Experimentally, AlNi3 (cubic Cu3Au type (L1_2), Pm-3m) has an ordered moment of 0.075 μB (for Ni, magnetisation). When AlNi₃ (P6̄m2, no. 187) is calculated with PBEsol, the N(E) within ~0.2 eV of EF is 1.259 states/eV per atom, the ⟨vF⟩ is 2.217 10⁵ m/s, the electron spin polarization in an energy window around EF is -26.59 %, the highest spin moment of any atom is 0.262 Bohr magnetons, the intraband plasma frequency ωp (isotropic average) is 4.767 eV and the in-plane Drude plasma frequency is 4.974 eV. We ran HSE06 on HfO₈Ti₃ (Immm, no. 71) and found that its calculated energy band gap is 3.49 eV.